C4H5N3O5 (Cmc21): calculated and measured properties

Volume: calculated: r2SCAN+rVV10 9.15 Å³/atom | measured: 9.65 Å³/atom (150 K, diffraction)